Na<sub>2</sub>SrGeS<sub>4</sub> in I-42m, No. 121 was studied in PBEsol, where its CBM effective mass equals 0.51 m_e.

Within PBEsol, the neutral N vacancy (next to 4 In and 2 Sc) in ScInN<sub>2</sub> in P4/mmm, No. 123 (32-atom supercell, referenced to the pure elements) (remark: doubtful: it includes the strain energy of another functional's geometry) is found to have an E<sub>form</sub> of 1.8 eV.

A (110) slab of InP (indium monophosphide) (film thickness 12.6 Å) was studied in r2SCAN, where its surface energy γ equals 0.7 J/m^2. In experiments on the (110) surface of InP (F-43m), the surface energy is 0.86 J/m² ((110) face, fracture surface energy).

Within LDA, the (0001) surface of Y2O3 in R-3c (5.1 Å film) is found to have an ionization energy of 3.6 eV.

Within HSE06@PBE, a (100) slab of In<sub>2</sub>AlSb<sub>3</sub> in I-4m2, No. 119 (film thickness 9.2 Å) is found to have a calculated band gap of 1.3 eV.

A freestanding sheet of PbSiAs<sub>2</sub> in R3m, No. 160 (3-layer-thick film) was studied in SevenNet-0+D3(BJ) (machine-learned potential), where its cleaving energy equals 0.4 J/m^2.

Within SevenNet-l3i5 (machine-learned potential), substitutional Hf on the Nb site (6-fold site) in Nb<sub>3</sub>B<sub>2</sub> in P4/mbm, No. 127 (1 out of 18) is found to have an energy of substitution of 0.0 eV.

Substitutional Sb on the Zn site (site 1 of 3) in CdZn<sub>3</sub>Se<sub>3</sub>Te in Cm, No. 8 (Sb doping level: 8.33%) was studied in revPBE (remark: doubtful), where its total magnetic moment per cell equals 0.409 μB and its maximum spin magnetic moment on a single atom equals 0.104 μB.

A (110) slab of TlAs in F-43m, No. 216 (film thickness 13.5 Å) was studied in PBEsol, where its WF equals 4.6 eV.

Within PBEsol, a (110) slab of CuAu-type NaBi (film thickness 7.2 Å) is found to have a surface energy γ of 0.5 J/m^2.

Within WC, CaF2-type nickel disilicide is found to have a near-Fermi-level density of states (DOS, window half-width ≈ 0.4 eV) of 0.268 states/eV per atom.

Ga substituting for Sn in Cu2ZnSnS4 in I-42m (1 in 4) was studied in r2SCAN, where its energy of substitution equals -0.9 eV.

Within r2SCAN+D3(BJ), InGaSSe in P6<sub>3</sub>mc, No. 186 is found to have a formation energy per atom of -0.7 eV per atom.

A (100) slab of Mn<sub>2</sub>AlSb in P2<sub>1</sub>, No. 4 (film thickness 9.9 Å) was studied in PBE, where its near-Fermi-level density of states (DOS, window half-width ≈ 0.2 eV) equals 0.708 states/eV per atom, its spin polarization around the Fermi energy equals -41.79 % and its maximum spin magnetic moment on a single atom equals 3.255 μB.

A neutral C vacancy (next to 2 Hf and 4 Ti) in TiHfCN in I-4m2 (32-atom cell) was studied in r2SCAN, where its mean radial shift ⟨Δr⟩ of the defect's first neighbours (negative if inward) equals 0.109 Å and its max. displacement of host atoms equals 0.126 Å.

BeGeAs2 in R3m was studied in RPBE+D3, where its near-Fermi-level density of states (DOS, window half-width ≈ 0.4 eV) equals 0.067 states/eV per atom.

The neutral Ir vacancy in rutile-type iridium(IV) oxide (Ir-rich environment, 24 atoms per supercell) was studied in r2SCAN (remark: doubtful: it includes the strain energy of another functional's geometry), where its E<sub>form</sub> equals 3.8 eV.

Within SevenNet-l3i5+D3(BJ) (machine-learned potential), the (010) surface of MgZn3O4 in Cm (6.5 Å film) is found to have a surface energy γ of 1.3 J/m^2.

Within HSE06@PBE, 3R-molybdenum(IV) selenide in R3m, No. 160 is found to have a calculated band gap of 1.1 eV. In experiments on MoSe2 (3-layer polytype, R3m), the optical gap is 1.51 eV (nanostructure, 2 layers, photoluminescence).

Within PET-OMat-S+D3(BJ) (machine-learned potential), Cd<sub>4</sub>STe<sub>3</sub> in Pmm2, No. 25 is found to have a formation energy per atom of -0.4 eV per atom.

Within PBE0+D3(BJ), C substituting for N (next to 1 Ga) in Sr6AlGaN6 in P-6 (1 in 12) is found to have a calculated largest energy gap near the Fermi level of 1.656 eV, a calculated HOMO-LUMO energy gap ΔE<sub>HL</sub> of 1.656 eV, a total magnetic moment per cell of 1 μB and a maximum spin magnetic moment on a single atom of 0.459 μB.

La<sub>2</sub>NbCrGe<sub>6</sub> in P-3m1, No. 164 was studied in LDA, where its near-Fermi-level density of states (DOS, window half-width ≈ 0.4 eV) equals 0.462 states/eV per atom.

A sheet of Sn3GeTe4Se4 was studied in r2SCAN (remark: doubtful), where its WF equals 5.1 eV.

A freestanding sheet of VNbSe<sub>4</sub> in P2/m, No. 10 (2-layer-thick film) was studied in PBE+D3(BJ), where its mean nearest-neighbour distance equals 2.517 Å, its height difference Δz between the highest and lowest atoms equals 9.364 Å and its average spacing between neighboring layers equals 6.043 Å.

W<sub>3</sub>GeSi<sub>5</sub> in Fmm2, No. 42 was studied in PET-OMAD-S (machine-learned potential), where its bulk modulus B equals 210 GPa.

A freestanding sheet of In<sub>2</sub>SeS in R3m, No. 160 (4-layer-thick film) was studied in PBE+D3(BJ) (remark: doubtful), where its electron affinity equals 4.5 eV.

A (10-10) slab of wurtzite zinc monoselenide in P6<sub>3</sub>mc, No. 186 (film thickness 3.4 Å) was studied in HSE06@PBE, where its calculated band gap equals 3.3 eV. Experiment gives bulk ZnSe (wurtzite, P63mc) a band gap of 2.8 eV (0 K, direct).

Within PBE, Zn<sub>2</sub>TeS in P-4m2, No. 115 (remark: doubtful) is found to have a static ε<sub>r</sub> of 12.

Within r2SCAN, a freestanding sheet of Mo<sub>2</sub>WS<sub>3</sub>Se<sub>3</sub> (remark: doubtful) is found to have an electron affinity of 4.4 eV.

A freestanding sheet of CuGaSTe in Pm, No. 6 (2-layer-thick film) was studied in PBE+D3(BJ), where its cleaving energy equals 0.2 J/m^2.

MgZnV<sub>2</sub>F<sub>10</sub> in C2, No. 5 was studied in PBEsol, where its formation energy per atom equals -2.8 eV per atom.

Within LDA, a (11-20) slab of Al<sub>2</sub>PAs in R-3m, No. 166 (film thickness 16.4 Å) is found to have a WF of 4.9 eV.